First-principles data

crystal, space group, system, observed, functional, remark, V/N [Å^3/atom]
GaAl₃In₂As₄P₂, "Cm, No. 8", at 1 GPa, -, HSE, -, 24
Cs₂SiCl₅I, "I4mm, No. 107", -, -, GGA-PBEsol, -, 31
Sc3GaP4, Pm, -, -, GGA-PBEsol, -, 22
ZnNa₂SiTe₄, "I4̄, No. 82", -, -, HSEsol, -, 32
Cd₂Be₂SeTe₃, "Amm2, No. 38", -, -, GGA-PBEsol, -, 26
monoclinic barium carbonate, -, -, BaCO3 (Pnma): volume = 15.22 Å³/atom (diffraction), GGA-PBEsol, -, 15
CuIrHf, "Cmcm, No. 63", +1.6% biaxial strain in the (010) plane, -, HSE, -, 16
InSrBa₂, "P4/mmm, No. 123", -, -, mBEEF, -, 51
Ga3N2As, P3m1, +1% biaxial strain in the (10-10) plane, -, PET-MAD-S 1.6 (machine-learned potential), -, 15
Bi₃Y₃La₃Te₂Se, "Cm, No. 8", at 4 GPa, -, PET-MAD-S 1.6 (machine-learned potential), -, 30
Na2LiAu3C6, R32, -, -, SevenNet-l3i5+D3(BJ) (machine-learned potential), -, 18
AlZn₃Ca, "I4mm, No. 107", -, -, HSE, -, 20
HgTi₂Cl₄, "C2/m, No. 12", at 1.5 GPa, -, rVV10, -, 23
BiTe₂, "C2/m, No. 12", -, -, PET-OMat-S (machine-learned potential), -, 36
Al₄Co₆NbTa, "I4/mmm, No. 139", -0.75% biaxial strain in the (001) plane, -, GGA-PBEsol, -, 12
rock-salt germanium monoselenide, -, -, GeSe (Pnma): volume = 22.57 Å³/atom (diffraction), PET-MAD-S 1.6 (machine-learned potential), doubtful: the cell's symmetry or starting geometry may have kept it from a lower structure, 22